{"compound": "Mg4PdCu3", "space_group": "P4/mmm", "method": "LAK", "remark": "doubtful: it includes the strain energy of another functional's geometry", "formation energy [eV per atom]": -0.21}
{"compound": "Ta2CoAl4", "space_group": "Cm", "method": "r²SCAN+rVV10", "N(E) within ~0.2 eV of E_F [states/eV per atom]": 0.376, "spin polarisation of the electronic states near the Fermi level [%]": -5.46, "maximum site-projected spin moment [Bohr magnetons]": 1.470}
{"compound": "CuInTe2", "space_group": "Pm", "method": "rev-vdW-DF2", "remark": "doubtful: the cell is unstable against strain in DFT", "Hill shear modulus [GPa]": 10.15, "VRH-averaged elastic modulus E [GPa]": 26.58, "Poisson's ratio (Voigt–Reuss–Hill average)": 0.310, "expt.": "CuInTe2 (chalcopyrite, I-42d): Young's modulus 64 GPa (ultrasound); CuInTe2 (I-42d): Poisson's ratio 0.313"}
{"compound": "Sr2FeTaO6", "space_group": "P4/mmm", "system": "+3% biaxial (001) strain at constant perpendicular cell length", "method": "r²SCAN", "mean NN distance [Å]": 2.145, "shortest O–neighbor distance in the first coordination shell [Å]": 1.953, "largest O–ligand distance in the first coordination shell [Å]": 2.097}